Calculations on TaNb2N3 (R32) with DFT-r2SCAN yield a V/N of 10.8 Å³ per atom.
With PET-OMat-S+D3(BJ) (machine-learned potential), we obtain for ScCl₃ (scandium(III) chloride) (R3̄) a V/N of 25.8 Å³ per atom. When ScCl3 (R-3) is measured, the volume is 26.11 Å³/atom (293 K, diffraction).
With DFT-PBE, we obtain for gallium aluminum arsenide (GaAlAs₂) (Cm) a V/N of 23.6 Å³ per atom.
Calculations on Zr₂TiSnN₄Cl₄ (Fmm2) with PBE+D3(BJ) yield a V/N of 19.0 Å³ per atom.
Calculations on LiOsO₃ (lithium osmate) (R3̄c) with r2SCAN+rVV10 yield a V/N of 9.7 Å³ per atom.
Calculations on SrBiSbO₆ (P312) with DFT-r2SCAN yield a V/N of 15.3 Å³ per atom.
Calculations on A15 Ta₃Ge (Pm3̄n) with MACE-MPA-0 (machine-learned potential) yield a V/N of 16.7 Å³ per atom.
With DFT-r2SCAN, we obtain for NaHg₂SI (P4/mmm) a V/N of 30.7 Å³ per atom.